PET-MAD-S 1.6+D3(BJ) (machine-learned potential) run on Se2F in C2/m finished: mean atomic volume = 19.2 Å³ per atom
DFT-PBEsol run on NbPtAl2 in P4/mmm, -1.5% uniaxial strain along [001] finished: mean atomic volume = 15.3 Å³ per atom
DFT-r2SCAN run on AlB2P3 in P3m1 finished: calculated energy band gap = 0.33 eV
r2SCAN+rVV10 run on La4Ti3O12 in R-3, +2.25% biaxial strain in the (0001) plane, other dimensions held finished: calculated energy band gap = 3.31 eV; vs experiment: unstrained La4Ti3O12 (R-3): band gap = 3.9 eV (powder, diffuse reflectance)
DFT-r2SCAN run on chalcopyrite magnesium silicon nitride in I-42d, +4.5% uniaxial strain along [110] finished: E_strain = 12.42 meV atom⁻¹, σ (uniaxial, tension positive) = 8.349 GPa
DFT-HSE06 run on Ti2GeO6 in P-31m, on the lattice of Ti2SnO6 finished: mean nearest-neighbour (NN) spacing = 1.990 angstrom, average distance from the Ge site to its 6 nearest neighbors = 2.005 angstrom
TASK run on Mg4MnSe2Te3 in Imm2 (remark: not the ground state) finished: calculated energy band gap = 2.91 eV
DFT-PBEsol run on cesium hexachloroplumbate(IV) (Cs2PbCl6) in P-3m1 finished: bulk modulus B = 11 GPa
DFT-PBEsol run on Ba5Sb3P in Cmc21 (remark: doubtful) finished: ε(0) = 24.6
LDA+U run on nickel orthosilicate (Ni2SiO4) in Fd-3m, -1.5% biaxial strain in the (111) plane finished: largest atomic spin magnetic moment = 1.754 μB; vs experiment: unstrained Ni2SiO4 (Pnma): ordered moment = 2.08 μB (for Ni, 2 K, neutron powder diffraction)
Stillinger-Weber (force field) run on HgZn3Se3Te in Pmm2 (remark: without LO-TO splitting) finished: highest-frequency Γ mode without LO–TO splitting = 318 cm^-1
DFT-PBEsol run on Sc3InN4 in P4/mmm, +0.5% uniaxial strain along [001] finished: mean atomic volume = 11.6 Å³ per atom
r2SCAN+D3(BJ) run on Nb2Mo3 in R-3m, at 2 GPa finished: D(E) averaged from about 0.2 eV below to about 0.2 eV above EF = 0.534 states/eV per atom
DFT-r2SCAN run on BaNiZn in P-6m2 finished: D(E) averaged from about 0.2 eV below to about 0.2 eV above EF = 0.490 states/eV per atom, avg. Fermi velocity vF = 4.547 10⁵ m/s, orientationally averaged unscreened plasma frequency = 3.628 eV, bare in-plane plasma frequency ωp,ab = 3.848 eV, c-axis Drude plasma frequency = 3.143 eV, direction-averaged ρλ = 21.36 10⁻¹⁶ Ω m²
r2SCAN+D3(BJ) run on ZrSe2I2 in C2/m, +1% biaxial strain in the (001) plane finished: d_max from Zr to its first coordination shell = 3.067 angstrom, strain perpendicular to the (001) plane = -0.495 %
HISS run on HfRhCuAl in F-43m finished: D(E) averaged from about 0.2 eV below to about 0.2 eV above EF = 0.471 states/eV per atom, avg. Fermi velocity vF = 5.300 10⁵ m/s, modulus of rigidity (Hill average) = 44.20 GPa, VRH-averaged elastic modulus E = 122.2 GPa, C11 = 217.2 GPa, C12 = 151.9 GPa